When Ta28AgTe4Se4 (space group P-42m) is calculated with r2SCAN+rVV10, the D_calc is 13.59 g/cc, the energy relative to competing phases is 31 meV atom⁻¹, the cohesive energy Ec is 7.19 eV atom⁻¹ and the Fermi-level density of states is 0.71 per eV per atom.
When RbTi5O8 (space group Pm) is calculated with r2SCAN meta-GGA, the D_calc is 4.28 g/cc, the energy relative to competing phases is 38 meV atom⁻¹ and the cohesive energy Ec is 6.35 eV atom⁻¹.
When the Sr4La5In5Ta2O24(-131) surface (space group P-1) is calculated with r2SCAN meta-GGA, the specific surface energy is 1.1 J/m^2.
We ran r2SCAN meta-GGA on the Cu3In5Sb2S6(111) surface (space group I-43m) (remark: may be polar) and found that its specific surface energy is 0.5 J/m^2.
When Sn2Nb2Se4Cl3 (space group R3) is calculated with optB86b-vdW, the V/N is 26 Å³ per atom.
When the Lu5Se6S2(110) surface (space group P4332) is calculated with r2SCAN meta-GGA, the specific surface energy is 0.6 J/m^2.
We ran r2SCAN meta-GGA on NaLiBa2B12Se2 (space group C2/m) and found that its calculated bandgap energy is 0.6 eV.
We ran r2SCAN+U on NiAl4GeO9 (space group Cc) and found that its B0 is 244 GPa.
We ran r2SCAN meta-GGA on ThAgPO (space group C2/m) and found that its D_calc is 8.85 g/cc, its energy relative to competing phases is 102 meV atom⁻¹ and its cohesive energy Ec is 5.72 eV atom⁻¹.
When ScTiNi2Pt4 (space group I4/mmm) is calculated with r2SCAN meta-GGA, the D_calc is 14.39 g/cc, the energy relative to competing phases is 8 meV atom⁻¹, the cohesive energy Ec is 5.98 eV atom⁻¹ and the Fermi-level density of states is 0.47 per eV per atom.
We ran HSE06 hybrid DFT on Sr3In4Se5 (space group P-3m1) and found that its calculated minimum direct band gap is 1.36 eV and its bandgap calculated with spin–orbit coupling (SOC) is 1.20 eV.
When CsTiNb2W8Si22N44 (space group Pm) is calculated with r2SCAN meta-GGA, the V/N is 13 Å³ per atom.
We ran r2SCAN meta-GGA on an isolated O solute atom in Sc4TaC4 (space group C2/m) and found that its volume change per O atom substituting for C is -2.6 Å^3.
When BiAsO4 (space group P21/m) is calculated with G0W0 with spin-orbit coupling, the calculated bandgap energy is 5.4 eV.
We ran HSE06 hybrid DFT on GaSi3Sb (space group Cc) and found that its calculated minimum direct band gap is 1.60 eV.
When NiIr (space group Pnma) is calculated with r2SCAN meta-GGA, the B0 is 269 GPa.
When Mg2CdN2 (space group P-3m1) is calculated with HSE06 hybrid DFT, the calculated minimum direct band gap is 1.89 eV and the bandgap calculated with spin–orbit coupling (SOC) is 1.49 eV.
We ran r2SCAN meta-GGA on NbMoO4 (space group P-1) and found that its modulus of elasticity in shear is 79 GPa and its Young's modulus is 205 GPa.
We ran r2SCAN+rVV10 on La6Si2O3N6 (space group P-1) and found that its magnetic moment is 0.0 Bohr magnetons per atom.
We ran r2SCAN meta-GGA on Zr5Sb3O (space group Pnma) and found that its magnetic moment is 0.0 Bohr magnetons per atom.
When UO2(SO4) (space group C2/c) is calculated with r2SCAN+rVV10, the V/N is 15 Å³ per atom. Measurements on UO2(SO4) (P21/c) find a volume of 15.08 Å³/atom (diffraction).
When Sr7Mn6O18(O2) (space group Amm2) is calculated with HSE06 hybrid DFT, the calculated bandgap energy is 2.9 eV.
When Hf5InSb3 (space group P63/mcm) is calculated with r2SCAN meta-GGA, the magnetic moment is 0.0 Bohr magnetons per atom.
When NaIr3GaAl2 (space group P4/nmm) is calculated with r2SCAN+rVV10, the D_calc is 10.71 g/cc, the energy relative to competing phases is 66 meV atom⁻¹, the cohesive energy Ec is 5.57 eV atom⁻¹ and the Fermi-level density of states is 0.29 per eV per atom.
We ran r2SCAN meta-GGA on RuAlSi2P5 (space group P1) and found that its V/N is 17 Å³ per atom.
We ran r2SCAN+rVV10 on the (001) surface of LiTlBa2Te3 (space group Cmce) and found that its IP is 4.0 eV.
When the GaOF(001) surface (space group Pmmn) is calculated with r2SCAN+rVV10, the ionisation potential from a semi-local functional is 8.52 eV and the semi-local DFT electron affinity (EA) is 4.62 eV.
We ran r2SCAN+rVV10 on Pt7Te (space group I4/mmm) and found that its formation energy from the elements is -0.1 eV atom⁻¹.
When CaAl2SiN4 (space group P3121) is calculated with r2SCAN meta-GGA, the magnetic moment is 0.0 Bohr magnetons per atom.
We ran HSE06, as a correction to r2SCAN+rVV10 on the (010) surface of CrWSiO8 (space group C2221) and found that its E_vac − E_VBM (HSE06) is 9.59 eV and its hybrid-functional (HSE06) electron affinity at the most stable facet is 6.98 eV.
We ran r2SCAN meta-GGA on Co5Ga (space group P4/mmm) and found that its V/N is 11 Å³ per atom.
We ran r2SCAN meta-GGA on Mn3Co12Ir17B (space group P3m1) and found that its V/N is 13 Å³ per atom.